Simulation summary

| Crystal | Space group | Case | Method | Remark | Result | measured |
|---|---|---|---|---|---|---|
| tetragonal Sc4BC | P-4m2 | (2,2) superlattice | MGGAC | - | near-Fermi-level density of states (DOS, window half-width ≈ 0.4 eV) 0.733 states/eV per atom | - |
| tetragonal Cr4BC | P4/mbm | (2,2) superlattice | SevenNet-0 (machine-learned potential) | - | Voigt–Reuss–Hill shear modulus 101.5 GPa; E_Hill 278.0 GPa; isotropic Poisson ratio (VRH) 0.369; polycrystalline longitudinal elastic wave velocity v_l 8.335 km s⁻¹; S-wave velocity of the polycrystalline material 3.794 km s⁻¹; Debye temperature (elastic) 610.8 K | - |
| tetragonal ordered ScPtPdZn0.5Cd0.5 | P-4m2 | (2,2) superlattice | DFT-r2SCAN | - | density ρ 11.02 g/cm³; mean nearest-neighbor separation 2.788 Å; cell parameter a 4.202 Å; lattice parameter c 14.86 Å; mean interatomic distance between zinc and its 12 nearest neighbouring atoms 2.829 Å; mean interatomic distance between cadmium and its 12 nearest neighbouring atoms 2.892 Å | - |
| orthorhombic Pd5Ru | Cmmm | - | LDA (VWN) | - | near-Fermi-level density of states (DOS, window half-width ≈ 0.4 eV) 1.579 states/eV per atom | - |
| tetragonal Zn2VSe2S2 | P-4 | (2,2) superlattice | optPBE-vdW | - | optical reflectance for 589 nm light 31.12 %; index of refraction at 589 nm 3.404; extinction coefficient k at 589 nm 0.611; index of refraction at 193 nm 2.094; extinction coefficient k at 193 nm 1.388 | - |
| triclinic ordered La2Se1.5S1.5 | P-1 | (2,2) superlattice | DFT-r2SCAN | - | onset energy of strong light absorption (abs. coeff. 10/μm) 2.804 eV; optical reflectance for 589 nm light 24.38 %; index of refraction at 589 nm 2.947; extinction coefficient k at 589 nm 0.091; index of refraction at 193 nm 2.010; extinction coefficient k at 193 nm 2.005 | - |
| tetragonal TiNbAl2 | P4/mmm | (2,2) superlattice | DFT-HSE06 | - | heat of formation -0.42 eV atom⁻¹ | - |
| cubic CsKNbVN4 | F-43m | (1,1) superlattice | SevenNet-0 (machine-learned potential) | - | mean atomic volume 20.2 A^3/atom | - |
| tetragonal Y2BiO2 | I4/mmm | - | LAK | doubtful | index of refraction at 589 nm 1.183; extinction coefficient k at 589 nm 0.221 | - |
| CoCuPtAl2 | Pmn21 | 2 + 2 superlattice | v2-sregTM | - | near-Fermi-level density of states (DOS, window half-width ≈ 0.4 eV) 0.527 states/eV per atom | - |
| orthorhombic ordered CsBa0.5Sr0.5Sb | Pmma | (2,2) superlattice | mBJ | - | harmonic mean of the directional hole effective masses 1.803 m_e | - |
| rhombohedral RbNdS2 | R-3m | - | DFT-PBEsol | - | mean atomic volume 28.0 A^3/atom | volume = 29.06 Å³/atom (293 K, diffraction) |
| SmInTeSe | R3m | 1 + 1 superlattice | PET-OMat-S (machine-learned potential) | - | mean atomic volume 32.8 A^3/atom | - |
| TaTiSi | P4/mbm | 1 + 1 superlattice | DFT-PBEsol | - | mean atomic volume 15.4 A^3/atom | - |
| trigonal ZnCd5S2Te4 | P3m1 | - | DFT-PBEsol | - | heat of formation -0.43 eV atom⁻¹ | - |
| cubic V6RhGa | Pm-3 | - | AM05 | doubtful: it includes the strain energy of another functional's geometry | heat of formation -0.29 eV atom⁻¹ | - |
| rhombohedral NbVRu3Ge2 | R3m | (1,1) superlattice | DFT-r2SCAN | - | heat of formation -0.47 eV atom⁻¹ | - |
| CrB-type YGe | - | - | vdW-DF-C09 | doubtful: it includes the strain energy of another functional's geometry | heat of formation -1.00 eV atom⁻¹ | - |
| orthorhombic Ni3Sn | Pmmn | - | DFT-r2SCAN | - | cell parameter a 4.230 Å; b-axis lattice constant 5.288 Å; lattice parameter c 4.494 Å; density ρ 9.739 g/cm³; mean nearest-neighbor separation 2.533 Å; mean interatomic distance between nickel and its 12 nearest neighbouring atoms 2.607 Å | - |
| HfGeO4 | I41/amd | - | PBE0 | - | calculated electronic band gap 7.08 eV | - |
| hexagonal YPtPdIn | P6_3mc | - | DFT (LDA) | - | near-Fermi-level density of states (DOS, window half-width ≈ 0.4 eV) 0.533 states/eV per atom | - |
| tetragonal NbWFe2Co8 | P-4m2 | (1,1) superlattice | DFT (LDA) | - | near-Fermi-level density of states (DOS, window half-width ≈ 0.4 eV) 1.395 states/eV per atom; spin polarization near the Fermi level -45.13 %; maximum site-projected spin moment 2.376 μB | - |
| ScCoC2 | Amm2 | - | RPA@r²SCAN | doubtful: it includes the strain energy of another functional's geometry | heat of formation -0.32 eV atom⁻¹ | - |
| hexagonal ordered V2In0.5Ga0.5C | P-6m2 | (1,1) superlattice | SCAN | - | near-Fermi-level density of states (DOS, window half-width ≈ 0.4 eV) 0.611 states/eV per atom | - |